In3P2Sb (space group I-4m2), 1 GPa
functional: PET-OMAD-S (machine-learned potential)
Tr(κ_L)/3 at 300 K: 10.65 W m-1 K-1
lattice thermal conductivity perpendicular to the c axis at 300 K: 12.37 W m-1 K-1
average lattice thermal conductivity of the isotopically pure crystal at 300 K: 10.69 W m-1 K-1

TaAl3 intermetallic (space group Pm-3m)
functional: SevenNet-l3i5 (machine-learned potential)
mean atomic volume: 15.9 Å3/atom
lab value: TaAl3 (I4/mmm): volume = 15.75 Å³/atom (293 K, diffraction)

VMoGe4 (vanadium molybdenum germanide) (space group Cmmm)
functional: SevenNet-0 (machine-learned potential)
remark: without LO-TO splitting
maximum zone-center phonon frequency (no LO-TO splitting): 215 cm-1

LiTaTe2 (lithium tantalum telluride) (space group P6_3/mmc)
functional: r2SCAN meta-GGA
remark: without LO-TO splitting
maximum zone-center phonon frequency (no LO-TO splitting): 335 cm-1

PbZr2GeS6Se2 (space group Cm), 3 GPa
functional: HSE06+D3(BJ)
computed band-gap energy: 0.93 eV

Ca2In3GaTe8 (calcium indium gallium telluride) (space group Pm)
functional: HSE06 hybrid DFT
computed min. direct gap: 1.752 eV

WTaS2Se2 (space group P3m1), under biaxial strain of +3% in the (0001) plane
functional: r²SCAN+D3(BJ)
lattice constant a: 3.408 Å
lattice parameter c: 12.53 Å
theoretical density: 7.734 g cm⁻³
average distance from each atom to its closest neighbor: 2.501 Å
shortest Se nearest-neighbour distance: 2.562 Å
maximum distance from Se to its first-shell neighbors: 2.599 Å

Ba2IrH5 (space group I4mm)
functional: DFT-LDA
remark: without LO-TO splitting
maximum zone-center phonon frequency (no LO-TO splitting): 1939 cm-1

WMoSiGe3 (space group Cm), -1% uniaxial strain along [100]
functional: r2SCAN meta-GGA
maximum distance from Ge to its first-shell neighbors: 2.739 Å
average transverse strain: 0.179 %

CdZn3SeTe3 (space group Amm2), +0.5% biaxial strain in the (010) plane
functional: DFT (PBEsol)
mean atomic volume: 28.1 Å3/atom

SnSi3O8 (space group Pmmm)
functional: B3LYP
computed band-gap energy: 5.47 eV

VTi3C2Ge2 (space group P3m1)
functional: DFT (PBEsol)
ρ(300 K): 29.1 μΩ cm

Cs2PdSe2 (space group Immm)
functional: PET-OMAD-S (machine-learned potential)
remark: without LO-TO splitting
maximum zone-center phonon frequency (no LO-TO splitting): 229 cm-1

AlNbO4 (aluminum niobium oxide) (space group Cmmm), under uniaxial strain of -3% in the [100] direction
functional: MACE-MPA-0+D3(BJ) (machine-learned potential)
strain-induced change in total energy: 15.26 meV per atom
uniaxial stress σ (positive in tension): -15.88 GPa

WMoSi (tungsten molybdenum silicide) (space group Pmmn)
functional: r2SCAN meta-GGA
ρ(300 K): 24.9 μΩ cm

CoAl4 intermetallic (space group R-3m)
functional: DFT (PBEsol)
electronic DOS in a window of about ±0.2 eV centered on the Fermi energy: 0.485 states/eV per atom
electron spin polarization in an energy window around E_F: -15.76 %
largest local spin magnetic moment μ_spin: 0.582 Bohr magnetons